{"compound": "LiGeSe2", "space_group": "P-1", "method": "DSH", "computed max. energy gap near E_F [eV]": 2.601, "computed occupied-unoccupied gap [eV]": 2.601, "experiment": "band gap 2.08 eV (UV-visible-NIR diffuse reflectance)"}
{"compound": "Zn3Ta2O8", "space_group": "C2/c", "system": "Se substituting for Zn (site 1 of 2), 1 in 6", "method": "PBEsol", "computed max. energy gap near E_F [eV]": 1.769, "computed occupied-unoccupied gap [eV]": 1.769, "experiment": "undoped Zn3Ta2O8 (C2/c): band gap 4.5 eV (powder, UV-Vis diffuse reflectance)"}
{"compound": "Cd8S3Se3Te2", "space_group": "Pm, no. 6", "system": "neutral missing sulfur atom (site 1 of 2), 32-atom simulation cell", "method": "r2SCAN+D4", "computed max. energy gap near E_F [eV]": 1.375, "computed occupied-unoccupied gap [eV]": 1.375}
{"compound": "CsRb2YI6", "space_group": "R3", "method": "r2SCAN", "computed max. energy gap near E_F [eV]": 4.036, "computed occupied-unoccupied gap [eV]": 4.036}